Calculated properties

Formula; Space group; System; measured; Method; Average volume per atom [Å³ per atom]
Si3As4; P-43m, No. 215; spin-paired calculation; -; DFT-r2SCAN; 21.6
Mg2ScO3; Immm; -; -; DFT-r2SCAN; 10.1
LiCaBi; Pnma, No. 62; -; -; DFT-r2SCAN; 26.0
In7Te10; R32; -; volume = 35.52 Å³/atom (diffraction); r²SCAN+rVV10; 36.3
Hg2Sb3Cl; C2/c; -; -; vdW-DF3-opt2; 31.0
Sr2Sb; I4/mmm, No. 139; -; volume = 36.29 Å³/atom (diffraction); r²SCAN+rVV10; 37.1
Ta2Mo2C3; R-3m, No. 166; -; -; DFT-r2SCAN; 11.8
BaSb2F12; P-1; -; -; HSE06+D3; 14.6
ZnNi9O10; P-1, No. 2; -; -; DFT-HSE06; 9.2
CsLaZnTe3; Cmcm, No. 63; -; volume = 37.97 Å³/atom (153 K, diffraction); HSEsol; 38.1
La2IrGa; Amm2, No. 38; -; -; DFT-r2SCAN; 25.8
Ag3Rh2IrS6; C2/m, No. 12; -; -; DFT-r2SCAN; 19.4
Sc4GeSe3; Pm-3m, No. 221; -; -; r²SCAN+rVV10; 20.2
Fe2VSe3; Cmcm, No. 63; -; -; DFT-r2SCAN; 18.1
Sc3IrO; Cmcm; -; -; DFT-r2SCAN; 16.1
Eu3CdO; Pm-3m, No. 221; -; -; DFT-r2SCAN; 25.4
Sc2O3; R-3c, No. 167; spin-paired calculation; Sc2O3 (Ia-3): volume = 11.89 Å³/atom (296 K, diffraction); DFT-r2SCAN; 11.7
ThSc3As4; Cmmm, No. 65; -; -; r²SCAN+rVV10; 22.2
HfOsAs; F-43m; -; -; DFT-r2SCAN; 18.9
MgIn3; Pm-3m, No. 221; -; -; DFT-r2SCAN; 24.2
Cu2ZnGeTeS3; Cm, No. 8; -; -; r²SCAN+rVV10; 20.2
HfTi3As2; I4mm, No. 107; -; -; DFT-r2SCAN; 16.7
Ag8Cu8Hg8CrGe7S32; I-4, No. 82; -; -; DFT-r2SCAN; 21.4
Pd4CdSi2; P42/mnm, No. 136; -; -; DFT-r2SCAN; 15.5